DFT results

We ran r2SCAN+U+rVV10 on CuO3Si (No. 2) and found that its volume is 11.0 A^3/atom. Experimentally, CuO3Si (R-3) has a volume of 15.50 Å³/atom (diffraction).
When C2CoMnPr2 (No. 132) is calculated with r²SCAN, the volume is 17.9 A^3/atom.
We ran r²SCAN on Ca2Ge2O8 (No. 2) and found that its volume is 14.3 A^3/atom.
We ran r²SCAN on Bi4Se5 (No. 11) and found that its volume is 30.8 A^3/atom.
We ran HSE06 on Tl3Mg2OsO9 (P-3c1) and found that its volume is 11.8 A^3/atom.
We ran r2SCAN+rVV10 on GaGeSb (Pmma) and found that its volume is 26.8 A^3/atom.
We ran r2SCAN+U+rVV10 on O7TiW2 (No. 14) and found that its volume is 11.3 A^3/atom.
When CaAgAl (P-6m2) is calculated with r²SCAN, the volume is 22.9 A^3/atom.
We ran r2SCAN+rVV10 on As4Bi3Sc (No. 123) and found that its volume is 23.9 A^3/atom.
We ran r²SCAN on CGa8 (No. 11) and found that its volume is 17.9 A^3/atom.
We ran r2SCAN+rVV10 on Y2Cu3As4 (P4/nmm) and found that its volume is 17.9 A^3/atom.
When Se7Sn3 (No. 12) is calculated with r2SCAN+rVV10, the volume is 27.0 A^3/atom.
We ran r2SCAN+rVV10 on BInSe5Sn (No. 143) and found that its volume is 23.9 A^3/atom.
When Sn3GeTe4 (Cm) is calculated with r2SCAN+rVV10, the volume is 30.8 A^3/atom.
We ran r2SCAN+D4 on INbO2 (No. 62) and found that its volume is 19.6 A^3/atom.
We ran r²SCAN on CsIn2 (No. 221) and found that its volume is 45.3 A^3/atom.
When CrGa2O5 (No. 58) is calculated with r2SCAN+U, the volume is 12.4 A^3/atom.
We ran r²SCAN on Mg2O4Ta (No. 8) and found that its volume is 11.3 A^3/atom.
We ran r²SCAN on Ga2O5Zn2 (No. 12) and found that its volume is 10.2 A^3/atom.
We ran r2SCAN+U on CrF3 (No. 62) and found that its volume is 12.6 A^3/atom.
When Li(CF4)3(PF6) (P-1) is calculated with r2SCAN+rVV10, the volume is 12.3 A^3/atom.
When GeMo2N4 (No. 43) is calculated with r²SCAN, the volume is 10.8 A^3/atom.
We ran r2SCAN+rVV10 on Al2GaInMn2Se2Te6 (No. 6) and found that its volume is 30.2 A^3/atom.
When W9C (P4/mnc) is calculated with r²SCAN, the volume is 15.1 A^3/atom.
When Ag2O6SbTa (No. 61) is calculated with r2SCAN+rVV10, the volume is 12.7 A^3/atom.
When Bi2FeO6 (No. 147) is calculated with r2SCAN+U, the volume is 13.1 A^3/atom.
We ran r2SCAN+U on LaMo3O12Sr3 (No. 2) and found that its volume is 13.0 A^3/atom.
We ran r²SCAN on Nb8Si (R-3) and found that its volume is 17.5 A^3/atom.
We ran r²SCAN on Co2Fe3Y (No. 191) and found that its volume is 14.5 A^3/atom.
We ran r²SCAN on YMo2N3 (P-62m) and found that its volume is 14.8 A^3/atom.
We ran r²SCAN on Y2CoRu2 (Cmce) and found that its volume is 19.5 A^3/atom.
When Ca2PdTe (Cmcm) is calculated with r²SCAN, the volume is 28.2 A^3/atom.